Computed values

| Formula | Symmetry | Case | Theory | Remark | Result | experimental value |
|---|---|---|---|---|---|---|
| BaCdO2 | P4/nmm | in the unit cell of BaZnO2 | DFT-HSE06 | - | strong optical absorption onset E_onset at 10 μm⁻¹ 4.693 eV; R(589 nm) 12.08 %; n at 589 nm 2.066; imaginary refractive index (589 nm) 0.000; n at 193 nm 2.422; imaginary refractive index (193 nm) 0.464 | - |
| triclinic magnesium pyrovanadate | - | (001)-plane biaxial strain: +1.5% | DFT-HSE06 | - | electron effective mass m* 4.50 m_0 | - |
| bcc tantalum | - | under biaxial strain of +1% in the (111) plane, other dimensions fixed | DFT-HSE06 | - | N(E) within ~0.2 eV of EF 1.090 states/eV per atom; average electron speed at the Fermi level 6.912 10⁵ m/s; energy relative to the unstrained structure 4.522 meV atom⁻¹; avg. in-plane stress (+ = tension) 3.985 GPa | - |
| copper(II) selenide (CuSe) | I4/m | in the unit cell of AuSe | DFT-HSE06 | - | theoretical energy band gap 0.00 eV | - |
| GaInSSe | R3m | (0001)-plane biaxial strain: -1.6% | HSE06+D3 | - | strain along the (0001) plane normal 0.737 % | - |
| orthorhombic palladium monosilicide | - | - | rev-vdW-DF2 | - | atomic volume 14.9 Å3/atom | volume 14.65 Å³/atom (diffraction) |
| indium antimonide (InSb) | C2/m | - | PET-MAD-S 1.6 (machine-learned potential) | doubtful: it relaxed to a cell whose proportions differ from the given one's by over 8% | heat of formation 0.13 eV atom⁻¹ | InSb (F-43m): formation enthalpy -30.5 kJ/mol (298.15 K) |
| AlAs3Ga3P | P3m1 | - | BEEF-vdW | - | heat of formation -0.38 eV atom⁻¹ | - |